DFT results

NaAlH4 (I41/a) (-4.5% biaxial strain in the (001) plane, other dimensions held) was studied in HSE06@PBE, where its calculated direct band gap equals 5.801 eV.

BaLaGaO4 (I4mm) (+1.5% uniaxial strain along [001]) was studied in HSE06@PBE, where its calculated direct band gap equals 4.769 eV.

CdI2-type hafnium disulfide (under +3.38% shear between [11̄00] and [0001]) was studied in PBE0, where its calculated direct band gap equals 3.489 eV.

wurtzite indium nitride (+3% biaxial (0001) strain at constant perpendicular cell length) was studied in PBE0 (remark: doubtful: the step to a band edge, which was taken from another method's bands, may not hold here), where its calculated direct band gap equals 1.119 eV. In experiments on unstrained InN (P63mc), the band gap is 0.7 eV (photoluminescence).

cubic cadmium chloride (Fm3̄m) was studied in DFT-LDA, where its calculated direct band gap equals 2.545 eV. When CdCl2 (R-3m) is measured, the band gap is 6.4 eV (single crystal, near-normal-incidence reflectance).

A two-dimensional (2D) nanosheet of WCrO₆ was studied in DFT (PBE), where its calculated direct band gap equals 1.292 eV.

Within DFT (PBE), hexagonal BTO (under +2.25% shear between [0001] and [11̄00]) is found to have a calculated direct band gap of 1.817 eV. As measured, unstrained BaTiO3 (P4mm) has a smallest direct gap of 3.05 eV (298 K, optical absorption).

Zn3SSeTe (P3m1) was studied in r2SCAN meta-GGA, where its calculated direct band gap equals 0.782 eV.